Compound; Space group; Case; Theory; Remark; Result; lab value
K3CrH5; P4/mmm; -; r²SCAN; -; net magnetization 0.00 μB per atom; -
Mg2NCl; R-3m; -; HSE06; -; calculated min. direct gap 3.65 eV; -
ZrCl3; P-62m; -; r2SCAN+rVV10; -; "density 3.11 g/cm³; cohesive energy per atom 4.59 eV atom⁻¹"; ZrCl3 (hexagonal): density 3 g/cm³
CaCo2Zn3; P6/mmm; -; PBE; -; "density 6.18 g/cm³; energy relative to competing phases 81 meV atom⁻¹; cohesive energy per atom 2.64 eV atom⁻¹; total density of states (TDOS) at EF 0.53 per eV per atom"; -
AlBeNi2; P4/mmm; -; r²SCAN; the magnetic order is undecided; "maximum atomic magnetic moment μ_max 0.12 Bohr magnetons; magnetisation μ0M 0.06 T; unsigned degree of spin polarisation at EF 2 %; ferromagnetic stabilization energy relative to the lowest competing magnetic order 1 meV per magnetic atom"; -
Sn2Bi2Ge5Te10; R3m; -; r2SCAN+rVV10; -; "density 6.79 g/cm³; energy relative to competing phases 37 meV atom⁻¹; cohesive energy per atom 3.16 eV atom⁻¹"; -
Cu2O; Pn-3m; -; r2SCAN+rVV10; -; ΔEf -0.49 eV atom⁻¹; formation enthalpy -171 kJ/mol (298 K)
BiTe2; C2/m; -; r2SCAN+rVV10; -; "calculated offset of the lowest direct gap above the band gap Eg in a free-standing single layer 0.38 eV; IP of the freestanding monolayer 5.10 eV; vacuum level difference across the freestanding monolayer 0.00 eV; calculated band gap increase from bulk to freestanding monolayer 0.27 eV; net magnetic moment per unit area of a freestanding monolayer 0 μB per nm²"; -
Co6HfYB4; P6/mmm; spin-restricted; r²SCAN; -; "density 8.88 g/cm³; cohesive energy per atom 5.73 eV atom⁻¹; total density of states (TDOS) at EF 0.408 per eV per atom"; -
MnNaF4; C2/c; -; HSE06; -; "calculated min. direct gap 4.74 eV; density 3.12 g/cm³"; -
RuTeSe; Pmn2_1; -; r2SCAN+rVV10; -; calculated energy band gap 0.72 eV; -
SnAgEr; P6_3mc; -; PBE; 4f levels left out; calculated energy band gap 0.00 eV; -
L12 AlTi3; -; -; PBE; -; cell volume per atom 16.6 Å³ per atom; AlTi3 (P63/mmc): volume 16.72 Å³/atom (300 K, diffraction)
Tl5OsO6; C2/m; -; r²SCAN; -; "maximum atomic magnetic moment μ_max 0.47 Bohr magnetons; magnetisation μ0M 0.05 T; unsigned degree of spin polarisation at EF 95 %; ferromagnetic stabilization energy relative to the lowest competing magnetic order 15 meV per magnetic atom"; -
Au3RbP6; P2/m; -; r²SCAN; -; "shear elastic modulus 16 GPa; tensile modulus 40 GPa"; -
Rb3KO2; P21/m; -; HSE06; -; calculated min. direct gap 3.10 eV; -
BePO3F; P3m1; -; r²SCAN; -; clamped-ion permittivity ε∞ computed with the r2SCAN functional 1.81; -
BiEuBa2O6; R-3; -; HSE06; -; "calculated min. direct gap 3.33 eV; density 7.54 g/cm³"; -
Zr2KF9; P-3m1; -; PBE; -; cell volume per atom 22.1 Å³ per atom; -
ScLiO2; I4_1/amd; -; derived from G0W0 with the Bethe-Salpeter equation (from r2SCAN); -; calculated absolute deviation of the optical gap from 5.2 eV 1.06 eV; -
NaSrPtAs; Pnma; -; PBE; -; "density 6.73 g/cm³; energy relative to competing phases 37 meV atom⁻¹; cohesive energy per atom 3.57 eV atom⁻¹; total density of states (TDOS) at EF 0.15 per eV per atom"; -
AgCrF6; P-1; -; DFT (HSE06); -; HSE06 starting-point band gap for G0W0 2.47 eV; -
cubic BiLi3; -; -; r²SCAN; -; cell volume per atom 18.8 Å³ per atom; -
BaAuI; Pnma; -; r2SCAN+rVV10; -; cell volume per atom 35.0 Å³ per atom; -